In experiments on Gd2O3 (Ia-3), the band gap is 5.6 eV.
Q: What does GGA-PBE give for bixbyite Gd2O3?
A: The calculated widest DOS gap near the Fermi level E_F is 2.889 eV and the calculated HOMO-LUMO energy gap ΔE_HL is 2.889 eV.

Task: estimate the DFT-LDA result for the trigonal AlGa2Sb3(11-20) surface (P3m1) (8.8 Å slab).
Answer: conduction band minimum below the vacuum level 4.00 eV

In experiments on ZnCO3 (R-3c), the volume is 9.39 Å³/atom (diffraction).
Task: estimate the MACE-MPA-0 (machine-learned potential) result for smithsonite (ZnCO3) (R-3c).
Answer: V/N 9.9 A^3/atom

Task: estimate the GGA-PBEsol result for monoclinic Ga5InAsSb5 (Cm) (remark: doubtful: it includes the strain energy of another functional's geometry).
Answer: Ga6AsSb5–In6AsSb5 mixing energy (Cm endmembers as reference) 7.087 meV per atom

Q: What does GGA-PBEsol give for the (110) surface of MnNiAl2 (P4/mmm) (4.0 Å film)?
A: The magnetization M is 0.81 μ_B/atom.

Task: estimate the HSE06@PBE result for a (001) surface slab of ZnF2 (t ≈ 8 Å, outermost Zn atoms replaced with Mg).
Answer: conduction band minimum below the vacuum level 2.52 eV

Task: estimate the MS2 result for a (001) surface slab of Mo (t ≈ 8 Å, outermost Mo atoms replaced with W).
Answer: work function 4.27 eV

Q: What does GGA-PBE give for a 2D sheet of BiInBr6?
A: The conduction band minimum below the vacuum level is 4.38 eV.